AuRbF4 (P4/mmm), pressurized to 2.5 GPa; MS0; volume per atom: 18.4 A^3/atom; vs experimental value: AuRbF4 (I4/mcm) at ambient pressure: volume 18.86 Å³/atom (diffraction)
Zn5Be2Se2Te5 (R3m); r²SCAN; density ρ: 5.354 g cm⁻³; avg. NN distance r_NN: 2.493 Å; lattice parameter along the a axis: 4.151 Å; unit-cell edge length c: 71.12 Å; Be-site bond length averaged over the 4 nearest neighbours: 2.454 Å
Ag2Mn2AsS6 (C2/m), non-spin-polarized; DFT-LDA; density of states N(E) averaged over approximately E_F ± 0.4 eV: 0.531 states/eV per atom
Ag2LiPt5 (I4/mmm), (001) plane strained biaxially by +3%, remaining dimensions unchanged; r²SCAN (remark: doubtful); energy relative to the unstrained structure: 31.75 meV/atom
Sb2TeSeS (C2/m); PET-OMat-S+D3(BJ) (machine-learned potential); wavenumber of the lowest-lying optical phonon at the Brillouin zone centre (negative if imaginary): 43.00 cm^-1
Ni8Fe3Mn (Fmmm), shear strain of +3% between the [001] and [010] directions; HSE; calculated VBM–CBM gap: 0.00 eV
Ni4Pt3Co (C2/m); EAM (force field); wavenumber of the lowest-lying optical phonon at the Brillouin zone centre (negative if imaginary): 55.45 cm^-1
MgCd2ZnS4 (P-42m); PET-MAD-S 1.6 (machine-learned potential) (remark: without LO-TO splitting); highest Γ-point phonon frequency: 343 cm^-1
Zn2Ru4HfGe (P4/mmm); MACE-MPA-0 (machine-learned potential); shear modulus (VRH average): 83.74 GPa; E_VRH: 218.8 GPa; stiffness matrix element C11: 279.4 GPa; stiffness matrix element C12: 129.9 GPa; stiffness matrix element C13: 142.0 GPa; stiffness matrix element C33: 312.6 GPa
Rb3SF (Pm-3m); GGA-PBEsol; 50th-percentile optical transition energy: 5.397 eV
LiMg3Ba4 (P4/mmm); GGA-PBEsol; volume per atom: 39.7 A^3/atom
Al4BAs4Sb (R3m); MACE-MPA-0 (machine-learned potential) (remark: without LO-TO splitting); highest Γ-point phonon frequency: 446 cm^-1